DFT results

crystal & symmetry & system & functional & remark & V/N [Å3/atom] & measured \\
\hline
IrAgNi$_2$Al$_4$ & I4mm, tetragonal & - & r2SCAN & - & 13.3 & - \\
La$_3$Li$_3$Bi$_4$ & I$\bar{4}$3d, cubic & - & PBEsol & - & 25.6 & - \\
La$_2$NiLiGe$_4$ & Amm2, orthorhombic & - & PET-OMat-S (machine-learned potential) & - & 20.1 & - \\
Ba2Pt3AuSn4 & P-4m2 & - & PBEsol & - & 24.0 & - \\
AgCN (silver cyanide) & R3m, rhombohedral & +1% biaxial strain parallel to (11$\bar{2}$0) & r2SCAN+D3(BJ) & doubtful: it relaxed to a cell whose proportions differ from the given one's by over 8% & 17.0 & - \\
V3MoC4 & P4/mmm & - & GFN1-xTB (tight binding) & - & 9.0 & - \\
SnNi$_3$S$_4$ & P$\bar{4}$3m, cubic & - & PBEsol & - & 16.4 & - \\
MoPt$_3$NiSi$_7$ & Pmm2, orthorhombic & - & r2SCAN & - & 15.5 & - \\
MgZn$_4$Se$_2$Te$_3$ & R3m, rhombohedral & - & PBEsol & - & 26.6 & - \\
CaNi$_3$Si$_2$ & P6/mmm, hexagonal & - & PBEsol & - & 13.7 & - \\
AgIrPt4Al8 & P2/m & - & HSE03 & - & 15.5 & - \\
Ti2Co4Al3 & P-3m1 & - & PBEsol & - & 12.3 & - \\
CrS (chromium(II) sulfide) & P6$_3$/mmc, hexagonal & - & BEEF-vdW & - & 14.8 & volume = 14.81 Å³/atom (diffraction) \\
ZrPtS$_3$Se & Pm, monoclinic & - & r2SCAN+rVV10 & - & 21.5 & - \\
UAgSb$_2$ & P4/nmm, tetragonal & - & LDA & - & 22.4 & - \\
HfSb & P6$_3$/mmc, hexagonal & - & PET-OMat-S (machine-learned potential) & - & 24.7 & - \\